Computed values

Calculations on rock-salt RbF (space group Fm-3m) with r²SCAN+rVV10 yield a maximum phonon frequency at Γ with the non-analytical term correction of 281 1/cm and a longitudinal optical phonon frequency at the Γ point of 281 1/cm. When it is measured, the zone-centre LO phonon is 286 cm⁻¹ (infrared reflectivity oscillator fit).
Calculations on Ti2CS (space group P63/mmc) with rev-vdW-DF2 yield a formation energy per atom of -1.38 eV atom⁻¹.
Calculations on farringtonite trimagnesium phosphate with vdW-DF3-opt2 yield a formation energy per atom of -2.77 eV atom⁻¹. In experiments on it, the formation enthalpy is -3780 kJ/mol (powder, 298 K, tabulated thermochemical value).
With HSE06+D3, we obtain for CsCl-type RhGd an a-axis length of 3.386 angstrom. Experiment gives RhGd (Pm-3m) a = 3.44 Å (CsCl type).
With DFT (PBEsol), we obtain for Na2Zn3(SeO3)4 (space group C2/c) a formation energy per atom of -1.24 eV atom⁻¹.
Calculations on Pb2V3O18Se5 (space group Pnma, orthorhombic) with r²SCAN0 yield an atomic volume of 14.6 Å3/atom. When it is measured, the volume is 14.74 Å³/atom (293 K, diffraction).
With PBE0, we obtain for cubic copper(I) nitride an atomic volume of 13.9 Å3/atom. When Cu3N (Pm-3m) is measured, the volume is 13.87 Å³/atom (diffraction).
With r²SCAN+D4, we obtain for Ni2MnGa (space group Fm-3m) an atomic volume of 11.9 Å3/atom.
With r²SCAN0, we obtain for PbVO5SeF (space group Pbca, orthorhombic) (at the r2SCAN geometry) a theoretical minimum direct energy gap of 4.97 eV.
With optB88-vdW, we obtain for Rh2GdSi2 (space group I4/mmm, tetragonal) (remark: in its own antiferromagnetic order) a magnetic moment per atom of 0.00 Bohr magnetons per atom.
With r²SCAN-L, we obtain for MgCs2Ge3Se8 (space group P2_12_12_1, orthorhombic) a formation energy per atom of -0.81 eV atom⁻¹.
With r2SCAN meta-GGA, we obtain for Rb5Li6B11O22 (space group C2) an a-axis length of 11.648 angstrom, a unit cell dimension b of 7.112 angstrom, a unit-cell parameter c of 13.785 angstrom and an angle β between lattice vectors a and c of 107.10 deg.